Computed values

Q: What does PET-OMat-S (machine-learned potential) give for RbNaTl2Si2 (P4mm)?
A: The G_H is 7.26 GPa, the E_VRH is 18.93 GPa, the elastic stiffness c11 is 36.34 GPa, the elastic stiffness c12 is 22.24 GPa, the elastic stiffness c13 is 11.23 GPa and the elastic stiffness c33 is 12.72 GPa.

Task: estimate the PBEsol result for lead titanate (R3m) (in the unit cell of PbHfO3).
Answer: static relative permittivity 80.2
In experiments on unstrained PbTiO3 (phase not stated), the static permittivity is 200 (approximate, ceramic with PbTiO3 main phase).

Task: estimate the r²SCAN result for C15 TaV2 (Fd-3m).
Answer: unit-cell edge length a 7.107 angstrom, crystallographic density D_x 10.46 g/cm3 and average nearest-neighbor distance 2.657 angstrom
In the lab, it shows a = 7.16 Å (MgCu2 type, neutron diffraction).

Q: What does LDA give for CsCl-type RhIn (Pm-3m)?
A: The mean atomic volume is 15.9 Å³/atom.
Experiment gives RhIn (Pm-3m) a volume of 16.32 Å³/atom (diffraction).

Task: estimate the HSE06 result for BaMnWO6 (P312) (+1% uniaxial deformation along [11-20]).
Answer: calculated energy gap 3.70 eV

Task: estimate the LDA result for ordered CdSn0.5Ge0.5P2 (I-4) (+1.2% biaxial strain parallel to (100)).
Answer: mean atomic volume 23.1 Å³/atom

Q: What does r²SCAN give for Na2CdCl4 (Cmmm)?
A: The mean atomic volume is 25.0 Å³/atom.

Q: What does PET-OMAD-S (machine-learned potential) give for ordered In0.2Ga0.8Sb (I-4)?
A: The B_0 is 47 GPa.

Q: What does r²SCAN give for BiSbS2O6F2 (Pm)?
A: The direction-averaged optical dielectric constant is 3.278 and the mean long-wavelength refractive index is 1.811.

Q: What does PBEsol give for RuZn2Ge (P63/mmc)?
A: The B_0 is 140 GPa.

Q: What does HSE06 give for ordered Sr1.5Ca0.5HgGe (P-4m2)?
A: The ΔH_mix relative to Sr2HgGe (Fm-3m) and Ca2HgGe (Fm-3m) is 5.695 meV/atom.

Task: estimate the LDA result for Cu7Al (P-6m2) (remark: doubtful: it includes the strain energy of another functional's geometry).
Answer: heat of formation -0.10 eV atom⁻¹

Q: What does HISS+SOC give for Co2Sn3Pb (Fmm2) (under 4 GPa pressure)?
A: The average DOS within approximately ±0.2 eV of the Fermi level is 0.290 states/eV per atom.

Task: estimate the r2SCAN+D3(BJ) result for Zn2SnS4 (I-42m).
Answer: mean atomic volume 22.0 Å³/atom

Q: What does SevenNet-0 (machine-learned potential) give for LuWF6 (Fm-3m)?
A: The B_0 is 77 GPa.

Task: estimate the GW (G0W0 from HSE06) result for MgO (Fm-3m) (-2% uniaxial strain along [001]).
Answer: calculated direct band gap 8.288 eV
When unstrained MgO (magnesia, Fm-3m) is measured, the band gap is 7.8 eV.

Task: estimate the PBEsol on HSE06 bands + spin-orbit coupling result for HfGeO4 (Cmmm) (+2% biaxial strain in the (001) plane).
Answer: 300 K electron mobility averaged over x, y and z 199.8 cm²/(V s), 300 K electron mobility averaged within the strain plane 169.1 cm²/(V s) and μ_n (300 K, normal to strain plane) 261.2 cm²/(V s)

Q: What does rVV10 give for TlGaSSe (C2/m) (remark: without LO-TO splitting)?
A: The highest-frequency Γ mode without LO–TO splitting is 282 cm-1.

Q: What does PBEsol give for Hg3Se2Te (Cm)?
A: The calculated energy gap is 0.00 eV.

Q: What does WC give for Rb2SCl6 (Fm-3m) (+1% uniaxial deformation along [111])?
A: The calculated direct band gap is 2.361 eV.

Task: estimate the OFR2 result for FeSe (P63/mmc).
Answer: average DOS within approximately ±0.2 eV of the Fermi level 1.010 states/eV per atom, average v_F 3.146 10⁵ m/s, spin polarization around the Fermi energy -37.90 % and maximum site-projected spin moment 2.343 μB

Task: estimate the HSE06 result for NiCo2Ga3 (P4/mmm).
Answer: heat of formation -0.18 eV atom⁻¹

Task: estimate the LDA result for TaRu3B (Pm-3m).
Answer: average DOS within approximately ±0.2 eV of the Fermi level 0.267 states/eV per atom

Task: estimate the PBEsol result for strontium hexafluoroplumbate (R-3) (shear strain of +6.75% between the [1-100] and [11-20] directions).
Answer: total energy per atom referenced to zero strain 2.704 meV/atom

Q: What does PBEsol give for Nb4PdAg (Cmmm)?
A: The average DOS within approximately ±0.2 eV of the Fermi level is 0.561 states/eV per atom, the G_H is 70.20 GPa, the E_VRH is 186.9 GPa, the ν (Hill average) is 0.331, the longitudinal wave velocity of the polycrystalline aggregate is 5.354 km s⁻¹ and the transverse elastic wave velocity in the polycrystal is 2.690 km s⁻¹.

Q: What does WC give for GaBNP (P3m1)?
A: The electron effective mass m* is 0.23 mₑ.

Q: What does WC give for TiTa3C2 (P3m1)?
A: The average DOS within approximately ±0.2 eV of the Fermi level is 0.598 states/eV per atom.

Q: What does LDA give for Li3Sr3P2Sb (P-62m)?
A: The calculated direct band gap is 0.901 eV.

Task: estimate the HSE06 result for B8 barium oxide (+2.4% strain along [1-100], no Poisson relaxation).
Answer: calculated energy gap 3.77 eV
Experiment gives unstrained BaO (NaCl structure, Fm-3m) a band gap of 3.98 eV (2 K, direct, at X).

Q: What does r2SCAN+SOC give for ordered Mo0.25W0.75 (Immm) (in the unit cell of TaW3)?
A: The average DOS within approximately ±0.2 eV of the Fermi level is 0.425 states/eV per atom and the average v_F is 7.016 10⁵ m/s.

Task: estimate the HSE06 result for In2Pb (C2/m).
Answer: average DOS within approximately ±0.2 eV of the Fermi level 0.387 states/eV per atom

Q: What does M06 give for BeZnSe2 (Pmc21)?
A: The calculated energy gap is 4.29 eV.